formula & symmetry & case & theory & remark & energy of formation [eV per atom] & lab value \\
\hline
perovskite-type YRh$_{3}$B & Pm-3m, No. 221 & - & MS2 & - & -0.7 & - \\
CaGa$_{2}$ & R-3m, No. 166 & - & DFT (LDA) & - & -0.2 & CaGa2 (P63/mmc): formation enthalpy = -116 kJ/mol (give or take 0.05, at 298 K, by liquid-gallium solution calorimetry) \\
TiAgAl2 & I-4m2 & - & DFT-r2SCAN & - & -0.2 & - \\
CuAu-ordered InGaSb$_{2}$ & P-4m2, No. 115 & - & LAK & - & -0.3 & - \\
NiCuRu & P3m1 & - & DFT-PBEsol & - & 0.2 & - \\
6H-SiC & P63mc & started as P63mc (form 2) & DFT-PBEsol & - & -0.3 & formation enthalpy = -65.2 kJ/mol (6H, 298 K) \\
Hf$_{2}$CN & P-3m1, No. 164 & - & DFT-r2SCAN & - & -1.4 & - \\
SnO2 & I-42d & - & r2SCAN+D3(BJ) & doubtful: it includes the strain energy of another functional's geometry & -1.4 & SnO2 (cassiterite, P42/mnm): formation enthalpy = -577.63 kJ/mol (298 K) \\